Calculated properties

According to HSE06, monoclinic ordered In0.8Ga0.2Sb0.4As0.6 (Cm) (+0.5% isotropic strain within the (100) plane) has a computed band gap of 0.2 eV.
At the LAK level, monoclinic Cd3Mg3S4Se2 (C2/m) shows a computed band gap of 1.7 eV.
According to HSE06, cubic PuAl2 (Fd-3m) (remark: not the ground state) has a computed band gap of 0.0 eV. Experimentally, PuAl2 (Fd-3m) has a band gap of 0 eV (MgCu2 type, metallic, no gap).
According to rev-vdW-DF2, rhombohedral GaS (R-3m) (+2% biaxial (10-10) strain at constant perpendicular cell length) has a computed band gap of 1.3 eV. In the lab, GaS (3-layer polytype, R-3m) shows a band gap of 2.55 eV (film, room-temperature photoluminescence).
At the PBE0 level, tetragonal BaCdBiF (P4/nmm) (lattice parameters set to BaMgBiF values) shows a computed band gap of 1.6 eV.
According to vdW-DF-cx, orthorhombic CrAg2 (Cmcm) (remark: not the ground state) has a computed band gap of 0.0 eV.
According to GW (G0W0@r2SCAN), monoclinic MgCd2Zn3Te6 (Cm) (-0.75% isotropic strain within the (010) plane) has a computed band gap of 2.1 eV.
At the PBEsol level, Ruddlesden–Popper Li2SrNb2O7 (I4/mmm) (+1% isotropic strain within the (001) plane) shows a computed band gap of 1.6 eV.
According to HSE06+D3(BJ), HfPt2S2Se4 (P-3m1) (on the lattice of TiPt2S2Se4) has a computed band gap of 0.2 eV.
According to r²SCAN, tetragonal Ta2Nb5 (I4/mmm) (+1% isotropic strain within the (001) plane) has a computed band gap of 0.0 eV.
At the r2SCAN+SOC level, Ca2Ag2PbSn3 (Cm) (at 0.5 GPa) shows a computed band gap of 0.0 eV.
According to N12-SX, rhombohedral LiScSn2O6 (R3) has a computed band gap of 4.5 eV.
According to HSE06, IrPtNi3Al5 (P4mm) (+1.2% biaxial strain in the (001) plane) has a computed band gap of 0.0 eV.
According to PBEsol, tetragonal ordered Sr0.2Ca0.8Ag (P4/mmm) (+1% isotropic strain within the (001) plane) has a computed band gap of 0.0 eV.
At the r2SCAN+D3(BJ) level, monoclinic ordered GaSe0.75S0.25 (Cm) (applied [010]–[100] shear of +1.5%) shows a computed band gap of 1.6 eV.
At the HISS+SOC level, monoclinic ordered Ba0.5Sr0.5RuRh2In4 (P2/m) shows a computed band gap of 0.0 eV.